{"compound": "tetragonal Cd2S4Sn", "space_group": "I-4, tetragonal", "method": "r2SCAN+rVV10", "hole effective mass in the ab plane [m₀]": 0.87, "m*h,∥c [m₀]": 1.0}
{"compound": "triclinic C3H9ClN4O7", "space_group": "P-1, triclinic", "method": "r2SCAN+rVV10", "cell volume per atom [Å³/atom]": 10, "measured": "volume 9.92 Å³/atom (100 K, diffraction)"}
{"compound": "tetragonal In3TaZr12", "space_group": "P4/mmm, tetragonal", "method": "r²SCAN", "formation energy per atom [eV atom⁻¹]": -0.2}
{"compound": "orthorhombic BMn2W", "space_group": "Cmcm, orthorhombic", "method": "r²SCAN", "W 5d orbital occupancy per atom": 5.0, "occupied W 5d band center relative to the Fermi level [eV]": -3.08, "Mn 3d orbital occupancy per atom": 5.8, "occupied Mn 3d band center relative to the Fermi level [eV]": -2.26, "B 2p orbital occupancy per atom": 2.8, "occupied B 2p band center relative to the Fermi level [eV]": -4.17}
{"compound": "tetragonal Cu4MgZn8", "space_group": "I4/mmm, tetragonal", "method": "r²SCAN", "real part ε1 of the complex permittivity for 633 nm light": -28, "optical dielectric constant (imaginary part, 633 nm)": 26}
{"compound": "cubic Ge12Pd4Sr", "space_group": "Im-3, cubic", "method": "r²SCAN", "Im ε_inter at ħω = 3 eV": 15, "Im ε_inter at ħω = 5 eV": 6.3}
{"compound": "tetragonal AlLa2Pd3Sn4", "space_group": "P-4m2, tetragonal", "method": "r²SCAN", "nearest-neighbour Pd–Sn distance [angstrom]": 2.62, "nearest-neighbour Al–Sn distance [angstrom]": 2.74, "nearest-neighbour La–Pd distance [angstrom]": 3.40}
{"compound": "triclinic C12H14O16Zn3", "space_group": "P-1, triclinic", "method": "r2SCAN+rVV10", "ΔE_hull [meV per atom]": 123, "cohesive energy per atom [eV atom⁻¹]": 4.82, "density ρ [g/cm3]": 2.45}
{"compound": "hexagonal AgPSr", "space_group": "P63/mmc, hexagonal", "method": "r²SCAN", "Pugh's ductility index (B/G)": 1.56, "longitudinal wave speed cL [km s⁻¹]": 4.62, "transverse elastic wave velocity vt [km s⁻¹]": 2.71, "vm [km s⁻¹]": 3.01, "Debye temperature (ΘD) [K]": 313, "minimal lattice thermal conductivity (k_min) [W/(m K)]": 0.68}
{"compound": "triclinic C17H12F3NO2", "space_group": "P-1, triclinic", "method": "r2SCAN+rVV10", "cell volume per atom [Å³/atom]": 10}
{"compound": "orthorhombic AlFe2Ni", "space_group": "Immm, orthorhombic", "method": "r²SCAN", "ρ × λ (worst axis) [×10⁻¹⁶ Ω m²]": 12.8, "charge-current spin polarization Pj [%]": 54}
{"compound": "1T-S2Ti", "method": "HSE06", "calculated energy band gap [eV]": 0.6, "measured": "band gap 0.3 eV (give or take 0.1, an indirect gap, at an unstated temperature, by angle-resolved photoemission, on a nearly stoichiometric sample)"}